Calculations on sodium ferrite (space group C2/m, monoclinic) (biaxial ε∥ = +2.4%, (100) plane) with DFT (PBE) yield a volume of 11.2 Å³ per atom. Measurements on unstrained NaFeO2 (Pna21) find a volume of 13.60 Å³/atom (diffraction).

With PET-OMAD-S (machine-learned potential), we obtain for CuPt-ordered InGaAs2 (space group R3m) a volume of 25.5 Å³ per atom.

With DFT-LDA, we obtain for AgCNS (space group P6₃mc, hexagonal) an E_f of 0.26 eV/atom. When AgCNS (C2/c) is measured, the formation enthalpy is 21 kcal/mol, or 0.228 eV/atom.

With PBEsol+D3(BJ), we obtain for wurtzite zinc sulfide (biaxial ε∥ = +2%, (0001) plane) a volume of 19.2 Å³ per atom. Experimentally, unstrained ZnS (P63mc) has a volume of 19.81 Å³/atom (diffraction).

With HSE06@PBE, we obtain for SiO2 (space group C2221) a calculated band gap Eg of 7.52 eV. When SiO2 (amorphous, fused silica) is measured, the band gap is 9.0 eV (298 K).

Calculations on a sheet of GeSSe (on the lattice of SnSSe) with optB88-vdW (remark: doubtful) yield an IP of 6.60 eV.

Calculations on Na4Au2CS (space group Amm2) with revTPSS (remark: doubtful) yield a mean density of states in a window of roughly ±0.2 eV centred on EF of 0.038 states/eV per atom.

With DFT (PBE), we obtain for Sr₂Ag₂AsPb (space group P6̄m2, hexagonal) an E_f of -0.54 eV/atom.

Calculations on CuAu-ordered InGaP₂ (space group P4̄m2, tetragonal) with PW91 yield a volume of 24.0 Å³ per atom.

Calculations on niobium phosphide (space group P6₃/mmc, hexagonal) with PET-OMAD-S (machine-learned potential) (remark: doubtful: it relaxed to a cell whose proportions differ from the given one's by over 8%) yield an incompressibility of 165 GPa. As measured, NbP (I41md) has a bulk modulus of 207 GPa (synchrotron XRD in a diamond anvil cell).

Calculations on In₅P₃As₂ (space group R3m, rhombohedral) with GFN1-xTB (tight binding) yield a volume of 27.1 Å³ per atom.

Calculations on yttrium oxytelluride (space group I4/mmm, tetragonal) (biaxial ε∥ = -1%, (001) plane) with DFT (PBEsol) yield a lowest q = 0 optical phonon frequency ν_opt (minus sign if imaginary) of 77.50 1/cm, an average ε∞ of 7.369, a long-wavelength index of refraction (isotropic average) of 2.715 and a ne − no of -0.399.

With SevenNet-l3i5 (machine-learned potential), we obtain for WTeMo₂O₁₂ (space group I4mm, tetragonal) (biaxial ε∥ = +2%, (001) plane) a volume of 14.9 Å³ per atom.

With r2SCAN meta-GGA, we obtain for Ca₃O₂Se (space group P3̄m1, trigonal) a theoretical density of 3.666 g cm⁻³, an avg. NN distance rNN of 2.547 angstrom, a lattice parameter a of 3.647 angstrom, a unit cell dimension c of 9.091 angstrom and an average Ca-site bond length (6 nearest neighbors) of 2.602 angstrom.

With DFT (PBE), we obtain for SnSiO₄ (space group P2, monoclinic) (biaxial ε∥ = -0.8%, (100) plane) a volume of 14.5 Å³ per atom.

With RPBE, we obtain for BaMoO₃ (space group Pm3̄m, cubic) (keeping the BaBiO₃ lattice) a calculated band gap Eg of 0.00 eV.